| Crystal | Space group | System | Theory | Remark | Result | measured |
|---|---|---|---|---|---|---|
| Lu2ScGa9 | P-3m1 | - | DFT (PBE) | - | ΔE_f -0.5 eV per atom | - |
| HfSiN2 | #123 | - | PET-OMat-S (machine-learned potential) | without LO-TO splitting | highest phonon wavenumber at q = 0 (without LO–TO splitting) 498 1/cm | - |
| NbHf5C6 | #12 | - | DFT (PBE) | - | density of states within about 0.4 eV of the Fermi energy 0.185 states/eV per atom | - |
| titanium orthosilicate (TiSiO4) | #216 | at 1.5 GPa | DFT (PBE) | - | calculated E_gap 4.2 eV | - |
| ordered Hg0.5Zn0.5Se0.5Te0.5 | #160 | - | DFT (PBE) | doubtful | single-crystal elastic constant C44 14.51 GPa; isotropic Poisson ratio (VRH) 0.348; speed of sound (longitudinal, polycrystalline) 3.011 km/s; transverse acoustic velocity v_T in polycrystalline form 1.455 km/s; Debye characteristic temperature from elastic data 156.7 K | - |
| KNa3Ga6 | I4mm | +1.5% biaxial strain in the (001) plane | r2SCAN meta-GGA | doubtful: so small a gap may close between the k-points | calculated E_gap 0.0 eV | - |
| B2 MnAu | - | - | DFT (PBE) | not the ground state; without LO-TO splitting | highest phonon wavenumber at q = 0 (without LO–TO splitting) 162 1/cm | - |
| TiLa2CaO6 | #148 | - | DFT (PBE) | - | static relative permittivity 122 | - |
| NbCrGe | P-62m | +3% uniaxial strain along [0001] | PET-MAD-S 1.6 (machine-learned potential) | - | E(ε) − E(0) 8.350 meV atom⁻¹; uniaxial stress (tension positive) 5.959 GPa | - |
| B20 NiSi | P213 | - | DFT (PBE) | - | mean atomic volume 12 Å³/atom | NiSi (Pnma): volume = 12.10 Å³/atom (diffraction) |
| TaHfSi | P3212 | - | DFT (PBEsol) | - | ΔE_f -0.4 eV per atom | - |
| KNaZn2F6 | Fm-3m | -3% uniaxial strain along [001] | SevenNet-l3i5 (machine-learned potential) | - | E(ε) − E(0) 4.430 meV atom⁻¹; uniaxial stress (tension positive) -3.573 GPa | - |
| tungsten digermanide (WGe2) | #139 | -1.5% uniaxial strain along [001] | DFT (PBEsol) | - | mean strain normal to the load axis 0.305 % | - |
| SnInAg7Au | #6 | -0.8% uniaxial strain along [001] | r2SCAN meta-GGA | - | cell length a 5.102 Å; b 3.165 Å; lattice parameter c 11.77 Å; calculated density 10.43 g/cm^3; nearest-neighbor distance averaged over all atoms 2.872 Å; shortest In–X distance (X in the first shell) 2.975 Å | - |
| ordered In0.5Ga0.5S | #160 | - | PBE+D3(BJ) | - | calculated density 4.358 g/cm^3; nearest-neighbor distance averaged over all atoms 2.442 Å; cell length a 3.726 Å; lattice parameter c 23.65 Å; avg. NN distance at the S site (3 neighbors) 2.442 Å | - |
| Ni2FeMn | #47 | -1% biaxial strain in the (100) plane | MEAM (force field) | - | E(ε) − E(0) 2.195 meV atom⁻¹; direction-averaged in-plane stress σ_ip (positive for tension) -3.045 GPa | - |
| ordered GaSe0.5S0.5 | - | free-standing 2D crystal, +2% biaxial strain in its plane | DFT (PBE) | doubtful | hole conductivity effective mass (directional harmonic mean) 2.730 m0 | - |
| ordered In0.5Ga0.5AlS3 | #8 | - | DFT (PBE) | doubtful | hole conductivity effective mass (directional harmonic mean) 1.002 m0 | - |
| InAl2Sb2As | Imm2 | - | DFT (PBE) | - | ΔE_f -0.2 eV per atom | - |
| Ni2AuSn | Fm-3m | - | DFT (PBEsol) | - | single-crystal elastic constant C44 73.62 GPa; isotropic Poisson ratio (VRH) 0.414 | - |
| tetragonal barium peroxide | - | +2% biaxial strain in the (110) plane | vdW-DF-cx | - | mean atomic volume 17 Å³/atom | unstrained BaO2 (I4/mmm): volume = 16.52 Å³/atom (diffraction) |
| HfSnZr2O8 | #121 | on the lattice of Zr2SnGeO8 | r2SCAN meta-GGA | - | single-crystal elastic constant C11 495.6 GPa; single-crystal elastic constant C12 170.3 GPa; single-crystal elastic constant C13 113.8 GPa; single-crystal elastic constant C33 354.9 GPa; single-crystal elastic constant C44 38.46 GPa | - |
| GeSSe | #10 | - | DFT-LDA | - | mean atomic volume 20 Å³/atom | - |
| Ga2Se2Te | #166 | - | rev-vdW-DF2 | - | ΔE_f -0.3 eV per atom | - |